| crystal | symmetry | case | theory | remark | theoretical energy band gap [eV] | observed |
|---|---|---|---|---|---|---|
| cubic TiSrO3 | - | under uniaxial strain of +2.4% in the [111] direction | GW (G0W0@PBE) | - | 3.20 | unstrained TiSrO3 (Pm-3m): band gap 3.2 eV (298 K) |
| OsPbAs2 | R3m | under an applied pressure of 4 GPa | r²SCAN | - | 0.00 | - |
| TaSrNO2 | I4/mcm | at the lattice parameters of SrBiNO2 | GGA-PBE | - | 0.63 | unstrained TaSrNO2 (perovskite, I4/mcm): band gap 2.2 eV |
| NaCuO | I4/mmm | +1% biaxial strain in the (001) plane | LDA | - | 1.27 | - |
| MgGeO3 | C2/m | under uniaxial strain of +0.75% in the [100] direction | AM05 | - | 2.70 | unstrained MgGeO3 (Pbca): optical gap 5.68 eV (polycrystal, 295 K, diffuse reflectance) |
| ordered Ga0.5Al0.5Sb | Cm | sheared by +6.75% between the [100] and [010] axes | HSE06@PBE | - | 0.82 | - |
| Al2Ba3Si2 | Immm | +1% biaxial strain in (001), no Poisson relaxation | r²SCAN | - | 0.00 | - |
| NiBiO3 | P4mm | - | PW91 | - | 0.00 | NiBiO3 (triclinic distorted perovskite, P-1): band gap 1.1 eV (powder, soft X-ray emission and absorption) |
| Ga2PCl | P3m1 | - | GGA-PBEsol | - | 0.00 | - |
| AlB3N2P2 | P3m1 | under an applied pressure of 0.5 GPa | GFN1-xTB (tight binding) | - | 0.00 | - |
| Zn3HgMgTe5 | R3m | - | GGA-PBE | - | 0.37 | - |
| Li3ScAs2Mo2O14 | P-1 | - | r2SCAN0 | - | 5.45 | - |
| ordered Ga0.5Al0.5As | P3m1 | P3m1 ordered phase, 50% dissimilar pairs | HSEsol | - | 1.49 | - |
| SiO2 | Cc | under an applied pressure of 2 GPa | RPBE | - | 6.40 | SiO2 (P3221): optical gap 8.5 eV (the onset of absorption, not the exciton's peak, at 80 K, by optical absorption, on a single crystal) |
| ordered Sn0.5Ge0.5Te | P4/nmm | - | r²SCAN | - | 0.00 | - |
| YGe2SbTe5 | P3m1 | at the lattice parameters of ScGe2SbTe5 | HSE03 | - | 0.64 | - |
| ordered GaSb0.5As0.5 | Pmn21 | - | PBEsol+D3(BJ) | doubtful: the gap is so narrow that the bands may be crossed or inverted | 0.14 | GaSb0.5As0.5 (alloy, F-43m): band gap 0.81 eV |
| Bi2In2Ag3Co3 | Pmm2 | - | r²SCAN | - | 0.00 | - |
| TiZr2HfO8 | C222 | -3% biaxial strain in (001), no Poisson relaxation | GGA-PBE | - | 3.09 | - |
| Cd2PI | P3m1 | +1% uniaxial strain along [11-20] | HSE | - | 0.72 | - |
| fluorite HfO2 | - | under an applied pressure of 6 GPa | HSE06@PBE | - | 5.66 | HfO2 (monoclinic, P21/c) at ambient pressure: band gap 5.7 eV |
| Sc3GaN4 | Pmmm | - | GGA-PBEsol | - | 0.40 | - |
| hexagonal CdSe | - | - | HSE06@PBE | - | 1.44 | band gap 1.74 eV (300 K) |
| ordered WSe1.25Te0.75 | P3m1 | -0.75% biaxial strain parallel to (0001) | PBE+D3(BJ) | - | 0.28 | - |